Formula & Symmetry & Case & experiment & Theory & Computed direct band gap [eV] \\
\hline
lead cadmium telluride (Pb3CdTe4) & C2/m, monoclinic & (100) surface, d_slab = 7.3 Å & - & HSE06@PBE & 1.108 \\
tetragonal bismuth oxide bromide & P4/nmm, tetragonal & - & smallest direct gap = 3.0 eV (293 K, optical absorption) & HSE06@PBE & 3.302 \\
MgO & Fm-3m & (001) surface, 8.5 Å film & bulk MgO (Fm-3m): band gap = 7.8 eV (direct) & DFT (PBE) & 3.531 \\
(10-10) wurtzite cadmium telluride surface & P6_3mc, hexagonal & d_slab = 7.9 Å & CdTe (P63mc): band gap = 1.47 eV (film, UV-Vis absorption) & HSE06@PBE & 2.107 \\
(100) HLaS surface & P4/nmm, tetragonal & d_slab = 16.3 Å & - & revPBE+D3(BJ) & 0.533 \\
alpha-lithium oxide & - & - & - & revPBE & 5.299 \\
barium calcium fluoride (BaCaF4) & R-3m, rhombohedral & (11-20) surface, d_slab = 6.3 Å & - & HSE06@PBE & 7.228 \\
silver tantalum sulfide (AgTaS3) & Cmcm, orthorhombic & (110) surface, d_slab = 9.7 Å & - & DFT (r2SCAN) & 0.477 \\